First-principles data

Task: estimate the rev-vdW-DF2 result for SiO2 (silica) [P3121] (P = 5 GPa) (remark: doubtful: it includes the strain energy of another functional's geometry).
Answer: H − H(P6222) -72.38 meV/atom

Q: What does DFT-r2SCAN give for CdSnGe2O7 [C2] (ε_biax = -2.4% in the (001) plane, all other strains zero)?
A: The average electron effective mass is 0.29 m_e.

Q: What does DFT-PBE give for Mn3Fe3Sn2 [P-6m2]?
A: The DOS near E_F (about ±0.2 eV) is 0.772 states/eV per atom, the spin polarisation near the Fermi level is 26.38 % and the largest on-site spin moment is 1.897 Bohr magnetons.

Task: estimate the DFT (LDA) result for BaLaTi2O6 [Fm-3m].
Answer: density 6.536 g/cm3, mean nearest-neighbour distance 2.113 angstrom, lattice parameter a 7.806 angstrom and average of the 6 shortest interatomic distances from the Ti site 1.951 angstrom

Task: estimate the DFT-r2SCAN result for ordered Ta0.75Nb0.25C [C2/m] (uniaxial strain ∥ [010]: -0.8%).
Answer: volume per atom 11 A^3/atom

Q: What does MACE-MPA-0 (machine-learned potential) give for CsCl-type ScRu (uniaxial strain ∥ [001]: -3.6%)?
A: The volume per atom is 16 A^3/atom.
In the lab, unstrained ScRu (Pm-3m) shows a volume of 16.43 Å³/atom (diffraction).

Q: What does rev-vdW-DF2 give for Zn3GeO4 [R3m]?
A: The volume per atom is 12 A^3/atom.

Task: estimate the DFT-PBEsol result for K2TaBiO6 [Amm2].
Answer: minimum optical phonon frequency ω_min at the Γ point (imaginary modes negative) 70.73 1/cm

Task: estimate the MACE-MPA-0+D3(BJ) (machine-learned potential) result for Sr2HfZrO6 [C2/m].
Answer: bulk modulus B_0 159 GPa

Q: What does DFT-PBE give for VReS4 [P-3m1] ((0001) plane strained biaxially by +1.5%)?
A: The net spin moment is 0.1 Bohr magnetons per atom.

Q: What does DFT-PBE give for HfTiSi2 [Pmn21] (-0.75% biaxial strain in the (001) plane)?
A: The longest Ti bond length in the first coordination shell is 2.774 angstrom and the out-of-plane strain normal to (001) is 0.402 %.

Task: estimate the PBEsol0 result for ordered Hf0.5Zr0.5O2 [P21/m] ((010) plane strained biaxially by +2.4%).
Answer: calculated E_g^dir 6.602 eV

Q: What does PBEsol0 give for In4AlNP4 [R3m] (on the lattice of Ga4AlNP4)?
A: The calculated E_g^dir is 1.017 eV.

Task: estimate the MACE-MPA-0 (machine-learned potential) result for TiBiFe2O6 [R3].
Answer: G_VRH 32.43 GPa, modulus of elasticity (Hill average) 89.46 GPa, elastic stiffness coefficient c11 200.9 GPa, elastic stiffness coefficient c12 105.0 GPa, elastic stiffness coefficient c13 88.05 GPa and elastic stiffness coefficient c33 160.1 GPa

Task: estimate the PW91 result for Fe2Co5Pt3 [P3m1] (remark: doubtful: it includes the strain energy of another functional's geometry).
Answer: E_form 0.1 eV/atom

Q: What does DFT-PBE give for Y3AlO6 [Cm] (-2.4% biaxial strain in the (001) plane) (remark: doubtful)?
A: The directionally averaged hole effective mass (harmonic mean) is 3.445 m_e.

Q: What does DFT-r2SCAN give for wurtzite beryllium selenide ((0001) plane strained biaxially by +3%)?
A: The ΔE vs. the undeformed cell is 17.20 meV/atom and the mean biaxial stress (tension positive) is 5.224 GPa.

Task: estimate the DFT-r2SCAN result for CSi2O6 [C2] (remark: without LO-TO splitting).
Answer: highest optical phonon frequency at Γ 1195 1/cm

Q: What does PBE+D3 give for MgZnO2 [R-3m] (+0.8% biaxial strain in the (0001) plane) (remark: doubtful)?
A: The minimum optical phonon frequency ω_min at the Γ point (imaginary modes negative) is 175.2 1/cm.

Task: estimate the PET-OMat-S (machine-learned potential) result for GaAlSbBi [P3m1].
Answer: minimum optical phonon frequency ω_min at the Γ point (imaginary modes negative) 35.70 1/cm

Task: estimate the DFT-PBEsol result for Ba2ZnH6 [I4/mmm].
Answer: E_form -0.4 eV/atom

Task: estimate the LDA+U result for CdMnTi2O6 [R3].
Answer: average electron effective mass 2.29 m_e

Task: estimate the MACE-MPA-0 (machine-learned potential) result for Sc2Ge2Se5 [P-3m1] (remark: doubtful: it includes the strain energy of another functional's geometry).
Answer: E_form -1.0 eV/atom

Q: What does PET-MAD-S 1.6 (machine-learned potential) give for Mg3CdS3Se [Amm2]?
A: The bulk modulus B_0 is 56 GPa.

Q: What does EAM (force field) give for CoAg2Al [R-3m]?
A: The G_VRH is 44.59 GPa, the modulus of elasticity (Hill average) is 120.4 GPa, the elastic stiffness coefficient c11 is 206.2 GPa, the elastic stiffness coefficient c12 is 105.5 GPa, the elastic stiffness coefficient c13 is 92.54 GPa and the elastic stiffness coefficient c33 is 212.3 GPa.

Task: estimate the GFN1-xTB (tight binding) result for ordered AlP0.5As0.5 [R3m] (+1% uniaxial deformation along [0001], cell otherwise fixed).
Answer: ΔE vs. the undeformed cell 0.845 meV/atom and uniaxial tensile stress (negative in compression) 1.246 GPa

Q: What does Stillinger-Weber (force field) give for a freestanding sheet of WS2 (tungsten disulfide) (ε_biax = +2.4% in plane)?
A: The ΔE vs. the undeformed cell is 14.69 meV/atom and the mean normal membrane stress (tension positive) is 3.324 N/m.

Q: What does PET-OMat-S (machine-learned potential) give for Al2PBi [R3m]?
A: The G_VRH is 27.00 GPa, the modulus of elasticity (Hill average) is 68.96 GPa, the elastic stiffness coefficient c11 is 89.66 GPa, the elastic stiffness coefficient c12 is 32.28 GPa, the elastic stiffness coefficient c13 is 29.11 GPa and the elastic stiffness coefficient c33 is 104.8 GPa.

Task: estimate the DFT-PBEsol result for tetragonal calcium titanate ((001) plane strained biaxially by +2.4%).
Answer: calculated E_g^dir 2.252 eV
Experimentally, unstrained CaTiO3 (orthorhombic perovskite, Pnma) has a smallest direct gap of 3.5 eV (Gamma-Gamma, approximate).

Q: What does DFT-PBEsol give for SrMgO2 [Pnma]?
A: The directionally averaged hole effective mass (harmonic mean) is 0.989 m_e.

Task: estimate the DFT-PBE result for La3Mn4Si6 [P-3m1].
Answer: volume per atom 20 A^3/atom

Q: What does PET-OMAD-S (machine-learned potential) give for ordered Hf0.2Ti0.8N [R-3m] ((0001) plane strained biaxially by +2%)?
A: The ΔE vs. the undeformed cell is 9.705 meV/atom and the mean biaxial stress (tension positive) is 7.793 GPa.